Calculated properties

Crystal; Symmetry; System; Theory; Remark; Volume [Å³ per atom]; experiment
zinc-blende cadmium sulphide; -; uniaxial strain ε = -1.5% along [001]; Stillinger-Weber (force field); -; 24.7; unstrained CdS (F-43m): volume = 24.81 Å³/atom (diffraction)
rhombohedral AlGaPSb; No. 160; +1.5% isotropic strain within the (10-10) plane; PBEsol; -; 24.8; -
LiY6Ag; P-6m2; -; RPBE; -; 29.8; -
monoclinic Mo4SSe6Te; No. 6; -; GFN1-xTB (tight binding); doubtful: it relaxed to a cell whose proportions differ from the given one's by over 8%; 19.8; -
trigonal Zn3Hg3SeTe5; No. 156; -; Stillinger-Weber (force field); -; 29.8; -
trigonal zinc tin nitride; No. 156; -; revPBE; -; 14.6; -
orthorhombic Mo3TaS8; No. 44; +4.5% isotropic strain within the (010) plane; GFN1-xTB (tight binding); doubtful: it relaxed to a cell whose proportions differ from the given one's by over 8%; 18.8; -
beta-titanium; -; -; revPBE; -; 17.6; volume = 17.68 Å³/atom (298 K, diffraction)
Ag2CuSn; Pmn21; -2.4% biaxial strain in the (001) plane; PBEsol; -; 16.6; -
pyrite-type PtSb2; Pa-3; +1% biaxial strain in the (001) plane; PBE; -; 23.7; unstrained PtSb2 (Pa-3): volume = 22.28 Å³/atom (diffraction)
monoclinic CdPbTe2; No. 12; -; MACE-MPA-0 (machine-learned potential); -; 32.0; -
HfZrSe4; P-4m2; -; PBEsol; -; 23.1; -
rhombohedral ordered Sn0.3Si0.7; No. 160; -0.8% isotropic strain within the (0001) plane; r2SCAN+rVV10; -; 23.8; -
tetragonal Cu2BaAs2; No. 139; -; PBE; -; 21.0; -
tetragonal IrCaSrO4; No. 107; -; PBE; -; 13.7; -
Fe2CoNiB4; Pm; -; PET-OMat-S (machine-learned potential); -; 7.9; -
In2TeS; Ima2; -1% uniaxial strain along [100]; PBEsol; -; 27.5; -
rhombohedral Pd2KO3; No. 166; -0.5% isotropic strain within the (0001) plane; PBE; -; 17.2; unstrained Pd2KO3 (R-3m): volume = 16.66 Å³/atom (293 K, diffraction)
La2YAlO6; P3m1; -; PBE; -; 14.1; -
orthorhombic SnTiBa2O6; No. 38; uniaxial strain ε = +0.8% along [001]; PBEsol; -; 13.6; -
CsCl-type RuZr; -; P = 10 GPa; PBEsol; -; 16.1; RuZr (Pm-3m) at ambient pressure: volume = 17.21 Å³/atom (diffraction)
tetragonal ordered Hf0.5Zr0.5O2; No. 115; -; optB88-vdW; -; 11.4; -
silicon-III; -; P = 1.5 GPa; PET-MAD-S 1.6 (machine-learned potential); -; 18.1; Si (Ia-3) at ambient pressure: volume = 18.26 Å³/atom (diffraction)
cubic Sn2CaSrO6; No. 225; -; MACE-MPA-0 (machine-learned potential); -; 13.7; -
rhombohedral Au3AsS3; No. 161; -; SevenNet-0 (machine-learned potential); -; 24.0; -
Ta2VC3; Immm; +1.2% biaxial strain in the (001) plane; PBE; -; 10.8; -
orthorhombic ordered W0.75Mo0.25N; No. 25; +1.6% isotropic strain within the (100) plane; PBE; -; 10.6; -
rhombohedral Ru3Co; No. 166; -; AM05; doubtful; 12.5; -
Bi4AsO4Br; C2/m; at 2 GPa; PET-MAD-S 1.6+D3(BJ) (machine-learned potential); -; 18.4; -
cubic Rh3Hf; No. 221; P = 12 GPa; RPBE; -; 14.9; Rh3Hf (Pm-3m) at ambient pressure: volume = 14.96 Å³/atom (diffraction)
SnSiO4; P2; -; PBE; -; 15.9; -
Hg2SeTe; R3m; -; LAK; -; 34.7; -